Calculated properties

We ran DFT (LDA) on intermetallic V3Ni [Pm-3n, no. 223] and found that its mean density of states in a window of roughly ±0.4 eV centred on EF is 1.356 states/eV per atom.

When CaPb2SnTe4 (calcium lead tin telluride) [P2/m, no. 10] is calculated with DFT-r2SCAN (remark: doubtful), the harmonic mean of the directional hole effective masses is 0.093 m₀.

We ran DFT-r2SCAN on the (001) intermetallic Pd4Ag5 surface [I4/mmm, no. 139] (thickness t = 7.9 Å) (remark: doubtful) and found that its mean density of states in a window of roughly ±0.2 eV centred on EF is 0.438 states/eV per atom.

We ran r2SCAN+D3(BJ)-ATM on the (10-10) intermetallic Ti2Al surface [P-62m, no. 189] (thickness t = 13.0 Å) and found that its work function is 3.40 eV.

We ran MACE-MPA-0 (machine-learned potential) on Zn substituting for Mn in MnGe2 [I4/mcm] (1 in 8) and found that its substitutional energy is 0.56 eV.

We ran DFT-HSE06 on a neutral H interstitial in NaLa2FeO6 (sodium lanthanum iron oxide) [R-3, no. 148] (30-atom supercell, elemental reference states) (remark: doubtful: it includes the strain energy of another functional's geometry) and found that its formation enthalpy is -0.46 eV.

When a (100) slab of ZrNiCuSi2 (zirconium nickel copper silicide) [I-4m2, no. 119] (thickness t = 5.6 Å) is calculated with DFT-r2SCAN, the surface energy γ is 2.28 J m⁻².

When a neutral Ge antisite on the Si site (site 2 of 7) in GeSi13 [C2, no. 5] (Ge-rich environment, 56 atoms per supercell) is calculated with DFT-HSE06 (remark: doubtful: it includes the strain energy of another functional's geometry), the formation enthalpy is 0.05 eV.

When the neutral Si vacancy in CoAlSi (cobalt aluminum silicide) [F-43m, no. 216] (24-atom supercell) is calculated with DFT-r2SCAN, the mean density of states in a window of roughly ±0.4 eV centred on EF is 0.598 states/eV per atom.

When the (110) intermetallic ZrPt8 surface [I4/mmm, no. 139] (thickness t = 11.9 Å) is calculated with vdW-DF3-opt1, the work function is 5.65 eV.

We ran DFT-HSE06 on a (001) slab of MgTaGe (magnesium tantalum germanide) [P4/nmm, no. 129] (thickness t = 14.0 Å) and found that its mean density of states in a window of roughly ±0.2 eV centred on EF is 0.461 states/eV per atom.

We ran AM05 on the (010) intermetallic Ta3W2Mo surface [Cmmm, no. 65] (thickness t = 20.3 Å) and found that its mean density of states in a window of roughly ±0.2 eV centred on EF is 0.772 states/eV per atom.

We ran HSE12s on HfRu2Ge (hafnium ruthenium germanide) [Fm-3m, no. 225] and found that its calculated direct gap Eg,dir is 0.708 eV.

We ran DFT-r2SCAN on intermetallic FeCoNi2 [Pm, no. 6] and found that its magnetization M is 1.51 μ_B/atom.

We ran DFT (LDA) on a two-dimensional crystal of InSnTe (indium tin telluride) [R-3m, no. 166] (N = 2 layers) and found that its electron affinity is 4.84 eV.

When the (11-20) surface of Ba2MgAu6Al [R-3m] (10.3 Å film) is calculated with DFT-r2SCAN, the mean density of states in a window of roughly ±0.2 eV centred on EF is 0.376 states/eV per atom.

When a (11-20) slab of intermetallic YScAu2Ga2 (ca. 9 Å thick, outermost gold exchanged for copper) is calculated with rev-vdW-DF2, the work function is 4.32 eV.

We ran vdW-DF2 on a Pd substitutional on Pt (site 1 of 2) in intermetallic Pt4Cu3 [R3, no. 146] (1/16 substitution) and found that its mean density of states in a window of roughly ±0.4 eV centred on EF is 0.779 states/eV per atom.

When intermetallic Ta2WMo [P4/mmm, no. 123] is calculated with EAM (force field), the elastic stiffness constant C44 is 108.7 GPa, the ν_VRH is 0.318, the polycrystalline longitudinal sound velocity is 4.727 km/s, the transverse sound velocity vt of the polycrystalline aggregate is 2.440 km/s and the θD^el is 317.9 K.

When Y2MnNi4P3 (yttrium manganese nickel phosphide) [P-4m2, no. 115] is calculated with r2SCAN+rVV10, the mean density of states in a window of roughly ±0.4 eV centred on EF is 0.550 states/eV per atom, the electron spin polarization in an energy window around EF is -0.05 % and the maximum site-projected spin moment is 3.605 μ_B.

We ran r2SCAN+rVV10 on the (001) surface of MgFeF4 [C2/c] (7.1 Å film) and found that its E_vac − E_VBM is 4.89 eV.

Measurements on YVO3 (Pnma) find a = 5.605, b = 7.573, c = 5.277 Å (295 K, synchrotron powder diffraction, on the paper's own axes). We ran DFT-HSE06 on YVO3 [Pnma] and found that its unit-cell edge length a is 5.656 Å, its cell parameter along the b axis is 7.522 Å, its lattice parameter c is 5.260 Å, its ρ_calc is 5.575 g/cm^3, its mean nearest-neighbour (NN) spacing is 2.027 Å and its shortest interatomic contact is 1.972 Å.

When Sb4As2SeS2 [C2/m, no. 12] is calculated with SevenNet-l3i5 (machine-learned potential) (remark: doubtful: it relaxed to a cell whose proportions differ from the given one's by over 8%), the E_form is -0.11 eV/atom.

We ran r2SCAN+rVV10 on the (110) intermetallic CoNi2Cu2Al5 surface [P4mm, no. 99] (thickness t = 8.2 Å) and found that its mean density of states in a window of roughly ±0.2 eV centred on EF is 0.355 states/eV per atom and its maximum site-projected spin moment is 1.209 μ_B.